First-principles data

| compound | symmetry | system | theory | remark | result | measured |
|---|---|---|---|---|---|---|
| TaNbMo2Al12 | Pmmm | -3.6% uniaxial strain along [100] | DFT-r2SCAN | - | longest Mo bond length in the first coordination shell 2.921 Å; ⟨ε⊥⟩ 1.237 % | - |
| HfSiO4 | I4_1/amd | - | DFT-r2SCAN | - | volume 10.8 Å³ per atom | volume = 10.73 Å³/atom (diffraction) |
| ZrO2 | P42/nmc | -1% uniaxial strain along [100] | revPBE | - | volume 11.8 Å³ per atom | unstrained ZrO2 (P42/nmc): volume = 11.13 Å³/atom (diffraction) |
| Tl2CO3 | P6_3/mcm | - | MACE-MPA-0 (machine-learned potential) | - | lowest zone-center optical phonon frequency (negative if imaginary) -30.48 cm^-1 | - |
| Fe2PBr | R-3m | at 9 GPa | DFT (LDA) | - | magnetization M 0.46 μB/atom | - |
| W4Se5Te3 | Cm | +2.4% biaxial strain in the (100) plane | PBE+D3(BJ) | - | CBM effective mass 0.63 mₑ | - |
| NiIn2 | I4/mmm | - | SevenNet-0 (machine-learned potential) | - | lowest zone-center optical phonon frequency (negative if imaginary) 49.52 cm^-1 | - |
| MoC | P6_3/mmc | - | DFT (LDA) | - | density of electronic states g(E) within roughly 0.2 eV on either side of the Fermi level 0.383 states/eV per atom; mean magnitude of the group velocity on the Fermi surface 3.598 10⁵ m/s | - |
| NdLa | R-3m | +0.75% biaxial strain in the (0001) plane | MACE-MPA-0 (machine-learned potential) | - | strain energy 0.852 meV per atom; average in-plane stress (tensile positive) 0.497 GPa | - |
| MoReS4 | P-6m2 | - | DFT-r2SCAN | - | DOS(EF) 0.876 states/eV per atom | - |
| TiPt3Si4 | Pm | -1.5% biaxial strain in the (001) plane | PET-MAD-S 1.6 (machine-learned potential) | - | volume 15.0 Å³ per atom | - |
| AuAg3Sn4 | C2/m | - | MACE-MPA-0 (machine-learned potential) | - | heat of formation -0.04 eV atom⁻¹ | - |
| MoNbTi2O8 | C2/m | at 8 GPa | DFT-PBEsol | - | volume 10.5 Å³ per atom | - |
| MnZn4Se5 | R3m | - | DFT-PBE | - | magnetization M 0.50 μB/atom | - |
| ordered Sn0.8Si0.2 | R-3m | - | PET-OMat-S (machine-learned potential) | - | shear modulus (VRH average) 22.96 GPa; Young's modulus (Voigt–Reuss–Hill average) 57.52 GPa; elastic tensor component C11 72.45 GPa; elastic tensor component C12 22.99 GPa; elastic tensor component C13 19.52 GPa; elastic tensor component C33 79.67 GPa | - |
| MgTaNbO6 | P4_2nm | +1.5% biaxial strain in the (001) plane | DFT-PBEsol | without LO-TO splitting | highest Γ-point phonon frequency 845 cm^-1 | - |